Simulation summary

According to PBEsol+D3(BJ), monoclinic ordered Ga0.25Al0.75P0.5As0.5 (C2) (remark: doubtful: it includes the strain energy of another functional's geometry) has a relative energy E_rel (reference: Amm2 ordering) of 0.084 meV per atom.
At the PET-OMat-S (machine-learned potential) level, rhombohedral Ga3AgZr2 (R-3m) shows a G_VRH of 65.83 GPa, an isotropic Young's modulus in the Voigt–Reuss–Hill (VRH) scheme of 164.2 GPa, a C11 of 193.4 GPa, a C12 of 57.20 GPa, a C13 of 65.46 GPa and a C33 of 214.5 GPa.
At the WC level, rhombohedral B7N5P2 (R3m) (remark: doubtful: it includes the strain energy of another functional's geometry) shows a formation energy from the elements of -0.83 eV/atom.
At the MACE-MPA-0 (machine-learned potential) level, rhombohedral Cu6Ge (R-3m) shows a minimum optical phonon frequency ω_min at the Γ point (imaginary modes negative) of 76.86 cm-1.
According to GGA-PBEsol, Rb2NaHoF6 (I4/m) has a calculated band gap Eg of 0.92 eV.
At the PET-OMat-S (machine-learned potential) level, AlB2-type TaB2 (P6/mmm) (in the unit cell of MoB2) shows a C44 of 247.5 GPa, a VRH Poisson's ratio of 0.243, a polycrystalline longitudinal sound velocity of 6.639 km/s, an isotropic aggregate VS of 3.868 km/s and a θD^el of 618.8 K. In the lab, unstrained TaB2 (P6/mmm) shows a Debye temperature of 545 K.
According to HSE, tetragonal ZnSnPbSe3 (I4mm) (under 2 GPa pressure) (remark: doubtful: the average over energy may be far from the value at the Fermi level itself, and can even change the other way) has a density of states N(E) averaged over approximately EF ± 0.2 eV of 0.064 states/eV per atom.
According to r²SCAN, cubic RhMnTe (F-43m) has a C12 of 97.97 GPa, a C44 of 33.65 GPa, a highest spin magnetic moment among all atomic sites of 4.066 Bohr magnetons, a VRH Poisson's ratio of 0.382, a polycrystalline longitudinal sound velocity of 4.318 km/s and an isotropic aggregate VS of 1.889 km/s.
According to v2-sregTM, orthorhombic CuNiLa2 (Amm2) has a calculated band gap Eg of 0.00 eV.
According to PET-OMAD-S (machine-learned potential), rhombohedral Pb3Sr (R-3m) has a formation energy from the elements of -0.38 eV/atom.
According to rev-vdW-DF2, monoclinic MnHgH6 (C2/m) has a formation energy from the elements of 0.47 eV/atom.
At the GGA-PBEsol level, tetragonal GaBa2O3Br (P4/nmm) shows a calculated band gap Eg of 1.75 eV.
At the PET-MAD-S 1.6 (machine-learned potential) level, rhombohedral InGa3BBi5 (R3m) shows a minimum optical phonon frequency ω_min at the Γ point (imaginary modes negative) of 25.22 cm-1.
According to PET-OMat-S+D3(BJ) (machine-learned potential), HfSn3S8 (P3m1) has a minimum optical phonon frequency ω_min at the Γ point (imaginary modes negative) of 13.33 cm-1.
According to SevenNet-l3i5 (machine-learned potential), monoclinic Mg3Zn3Se2Te4 (Cm) has a formation energy from the elements of -0.74 eV/atom.
According to MACE-MPA-0 (machine-learned potential), orthorhombic Re2U has a mean atomic volume of 18.1 Å³/atom. Measurements on it find a volume of 18.12 Å³/atom (diffraction).
At the r²SCAN level, triclinic Ag12PtNi (P-1) shows a mean atomic volume of 16.6 Å³/atom.
At the GGA-PBEsol level, orthorhombic Ag2SiO3 (P2_12_12_1) (+0.75% (001) biaxial strain) shows a me* of 0.58 m0.
According to HISS, triclinic C4H6N4O3Se2 (P-1) (-2.4% (100) biaxial strain, out-of-plane dimension fixed) has a calculated lowest direct bandgap of 4.574 eV.
According to r²SCAN, rhombohedral ordered MgS0.2Se0.2Te0.6 (R3m) has a mean atomic volume of 29.7 Å³/atom.
According to ωB97X, monoclinic K4CuAgSbBi (Cm) (+1.5% strain along [001], no Poisson relaxation) has a calculated lowest direct bandgap of 5.571 eV.
At the RPA@PBEsol level, orthorhombic Rh (Cmcm) (remark: doubtful: it includes the strain energy of another functional's geometry) shows a total energy with respect to the face-centered cubic phase of 127.6 meV per atom.
At the r2SCAN+rVV10 level, triclinic NiPt2Ti2ZrGe3 (P1) (P1 ordering, 56% unlike pairs) (remark: doubtful) shows a me* of 1.31 m0.
According to r2SCAN+D3(BJ), triclinic C12H12N2O2 (P-1) (under 3 GPa pressure) has a me* of 1.82 m0.